Formula  Symmetry  System  Theory  Remark  Result  measured
tetragonal CsNa₂AsSe₄  I4̄2m  -  PBEsol  -  min. optical phonon freq. at Γ (imag. as negative) 26.14 1/cm  -
tetragonal Hf₅Bi₄  I4/m  -  LDA  doubtful: it includes the strain energy of another functional's geometry  formation energy per atom -0.20 eV/atom  -
tetragonal SrCuMnGe₂  I4̄m2  -  SCAN  -  near-Fermi-level density of states (DOS, window half-width ≈ 0.2 eV) 0.317 states/eV per atom; spin polarisation in the vicinity of the Fermi level 10.37 %; highest spin moment of any atom 3.641 Bohr magnetons  -
X2-scandium monosilicate  -  -  r²SCAN  -  smallest first-neighbour distance of oxygen 1.620 angstrom; longest center-to-vertex distance in the O coordination polyhedron 2.334 angstrom  -
orthorhombic MnFe₅CoNi  Immm  (001) plane strained biaxially by +3%, remaining dimensions unchanged  r²SCAN  -  near-Fermi-level density of states (DOS, window half-width ≈ 0.2 eV) 0.586 states/eV per atom; spin polarisation in the vicinity of the Fermi level -44.37 %; highest spin moment of any atom 2.964 Bohr magnetons  -
In2O3  C2/m  +3% biaxial strain in the (001) plane  r²SCAN  -  V/N 12.7 A^3/atom  unstrained In2O3 (R-3c): volume = 12.61 Å³/atom (diffraction)
trigonal Al₅InN₂As₄  P3m1  -  PBEsol  -  reflectivity at 589 nm 29.82 %; RI at 589 nm 3.373; k at 589 nm 0.318; RI at 193 nm 1.522; k at 193 nm 2.553  -
RuGe  P63/mmc  started as NiAs type  PBEsol  -  near-Fermi-level density of states (DOS, window half-width ≈ 0.2 eV) 0.580 states/eV per atom; E − E(P213) 179.9 meV/atom  -
BaSb2O6  P-31m  on the lattice of PbSb2O6  PBE0@PBE  -  theoretical direct band gap 5.479 eV  -
rhombohedral Hf₄Co₂Cu  R3̄m  -  r²SCAN  doubtful  ⟨dNN⟩ 2.638 angstrom; cell length c 21.28 angstrom  -
W3Si4  I4/mmm  -  HSE06  -  theoretical VBM–CBM gap 0.00 eV  -
monoclinic ScAg₂AsS₄  P2/m  -  r²SCAN  -  theoretical VBM–CBM gap 0.40 eV  -
LaPt4Si  Cmmm  -  AM05  -  formation energy per atom -0.93 eV/atom  -
tetragonal AlHf₂NbO₈  I4̄m2  ε_biax = -0.8% in the (001) plane  HSE06  -  V/N 11.8 A^3/atom  -
orthorhombic Ca₂Al₃Ga₅  C222  -  r²SCAN  -  formation energy per atom -0.41 eV/atom  -
MgZnIn2  R-3m  -  AM05  doubtful  average Fermi velocity 11.58 10⁵ m/s  -
orthorhombic MnFe₃  Pmma  uniaxial [100] strain of +1.5%  PBEsol  -  V/N 10.8 A^3/atom  -
trigonal Fr₄K₂ICl₅  P3̄m1  P = 2 GPa  HSE06  -  effective mass of electrons 0.40 m0  -
orthorhombic MoAg  Pmma  at the lattice parameters of MoPt  HSE06  -  near-Fermi-level density of states (DOS, window half-width ≈ 0.2 eV) 0.510 states/eV per atom; average Fermi velocity 6.150 10⁵ m/s  -
VCo6Ge6  P6/mmm  -  r²SCAN  -  density 8.393 g/cm^3; ⟨dNN⟩ 2.434 angstrom; unit-cell edge length a 4.990 angstrom; cell length c 7.709 angstrom; ⟨d⟩ from the V site to its 20 NNs 3.010 angstrom  -
monoclinic SnAu₂SbBi₂  Cm  -  AM05  doubtful: it includes the strain energy of another functional's geometry  formation energy per atom -0.05 eV/atom  -
Mn5B2  C2/c  +3% uniaxial strain along [010]  HSE06  doubtful: the result may owe much to the strain of another method's geometry  net spin moment 2.14 μ_B/atom  -
orthorhombic Ga₄AlB₃P₈  Pmm2  -  PET-OMat-S (machine-learned potential)  -  min. optical phonon freq. at Γ (imag. as negative) 72.38 1/cm  -
orthorhombic Mg₃Hg₂S₄Te  Imm2  -  PET-OMat-S (machine-learned potential)  -  bulk modulus B0 48 GPa  -